First-principles data

tetragonal Ce₂RhIn₈ [P4/mmm, No. 123]; r2SCAN meta-GGA; K0: 66 GPa [observed: bulk modulus = 71.4 GPa (tetragonal Ho2CoGa8 type, powder, 295 K, high-pressure x-ray diffraction)]
monoclinic NaVTeO₆ [P2₁, No. 4]; r2SCAN meta-GGA; theoretical VBM–CBM gap: 2.0 eV
cubic LiRh₂Ga [Fm-3m, No. 225]; DFT (PBE); volume per atom: 13 Å^3/atom
orthorhombic Rb₂OSeCl₄ [Cmcm, No. 63]; G0W0 from r2SCAN; theoretical direct–fundamental quasiparticle gap difference (G₀W₀, electron–hole interaction neglected): 0.17 eV
Na2CuAs [Cmcm]; r2SCAN meta-GGA; G: 21 GPa; modulus of elasticity: 52 GPa
CrMnB2 [Amm2]; r2SCAN meta-GGA; theoretical VBM–CBM gap: 0.0 eV
monoclinic Rh₅Be₄Ge [C2/m, No. 12]; r2SCAN meta-GGA; ΔHf: -0.7 eV per atom
cubic Ac₂MoH₆ [Fm-3m, No. 225]; r2SCAN meta-GGA; net magnetization: 0.0 μ_B/atom
hexagonal Ba₃BAs₃ [P6₃/m, No. 176]; r2SCAN+rVV10; ΔHf: -0.9 eV per atom
monoclinic Gd₄Mg₃Co₂ [P2/m, No. 10]; r2SCAN meta-GGA; calculated density: 6.11 g/cc; signed distance to the hull of all other phases (positive above): 12 meV per atom; cohesive energy (E_coh): 3.49 eV per atom; N(EF): 0.72 per eV per atom
MgSnN2 [Pna21]; r2SCAN meta-GGA; calculated density: 5.11 g/cc; signed distance to the hull of all other phases (positive above): -108 meV per atom
CdSnSeBr2 [Cmcm]; r2SCAN+rVV10; net magnetization: 0.0 μ_B/atom
Sr2CoO4 [P21]; r2SCAN+U; calculated density: 4.52 g/cc; signed distance to the hull of all other phases (positive above): 57 meV per atom
orthorhombic LiBiCl₄ [Cmmm, No. 65]; HSE06 hybrid DFT; theoretical min. direct gap: 3.79 eV
VMn [Pm-3m]; DFT (PBE); ΔHf: -0.3 eV per atom
tetragonal Sr₂HfS₄ [I4/mmm, No. 139]; HSE06 hybrid DFT; theoretical VBM–CBM gap: 1.3 eV